We ran HSE06 hybrid DFT on the Hf-Ni-Pd-Sn compound Hf$_{4}$NiPd$_{7}$Sn$_{4}$ (space group #215) and found that its density of states within about 0.4 eV of the Fermi level is 0.286 states/eV per atom.

We ran optB88-vdW on the Ir-Pb compound IrPb (space group #194) and found that its volume is 22 Å³/atom. When it is measured, the volume is 19.21 Å³/atom (diffraction).

We ran r2SCAN meta-GGA on the Ta-Cr-Ir-Ni compound TaCrIrNi (space group #47) (remark: doubtful; without LO-TO splitting) and found that its highest zone-center phonon is 265 cm-1.

When the Ti-W-Ir compound Ti$_{5}$W$_{4}$Ir (space group #123) is calculated with DFT (PBEsol), the density is 12.68 g/cm³, the mean distance to the nearest neighbour is 2.702 Å, the lattice constant a is 3.111 Å, the lattice constant c is 15.79 Å and the mean distance from the W site to its 8 nearest neighbours is 2.711 Å.

We ran r²SCAN+D3(BJ) on PdAu2F5 (space group C2/m) (+2% uniaxial strain along [100], other dimensions held) (remark: doubtful) and found that its shortest distance from Au to its first shell of neighbours is 2.089 Å and its longest distance from Au to its first shell of neighbours is 2.089 Å.

We ran DFT (PBEsol) on W3Pb (space group Pm-3n) (on the lattice of W3Ge) and found that its bulk modulus is 405 GPa.

We ran MACE-MPA-0+D3(BJ) (machine-learned potential) on SrNaSbCl$_{6}$ (space group #149) and found that its elastic constant C44 is 9.03 GPa, its Poisson's ratio (Hill average) is 0.310, its longitudinal speed of sound in a polycrystal is 3.263 km/s, its transverse speed of sound in a polycrystal is 1.713 km/s and its elastic Debye temperature is 185.3 K.

We ran DFT (PBEsol) on barium manganese germanide (BaMn$_{2}$Ge$_{2}$) (space group #139) (-1% biaxial strain in the (001) plane) and found that its lattice constant a is 3.988 Å, its lattice constant c is 12.62 Å, its density is 6.494 g/cm³, its mean distance to the nearest neighbour is 2.586 Å, its shortest distance from Ge to its first shell of neighbours is 2.391 Å and its longest distance from Ge to its first shell of neighbours is 2.391 Å. As measured, unstrained BaMn2Ge2 (I4/mmm) has a = 4.473, c = 10.98 Å (270 K, neutron powder diffraction).